First-principles data

Crystal, Symmetry, Case, Functional, Volume [Å³ per atom], measured
Mg2AgAuSe4, No. 65, -, MACE-MPA-0 (machine-learned potential), 24, -
FeAlSn, I4mm, +1.5% biaxial strain in the (001) plane, GGA-PBEsol, 15, -
21H-SiC, P3m1, -3% biaxial strain in the (0001) plane, PET-OMAD-S (machine-learned potential), 10, unstrained SiC (R3m): volume = 10.36 Å³/atom (diffraction)
RbBeSb, P63/mmc, -, mBEEF, 30, -
NbAu5, Cmmm, +2% biaxial strain in the (001) plane, MS0, 17, -
Ti5Al11, No. 99, uniaxial [110] strain of +1.2%, EAM (force field), 17, -
CoWAs2, P63/mmc, -, HSE12s, 15, -
ordered In0.25Al0.75As0.25Sb0.75, No. 25, -, MACE-MPA-0 (machine-learned potential), 29, -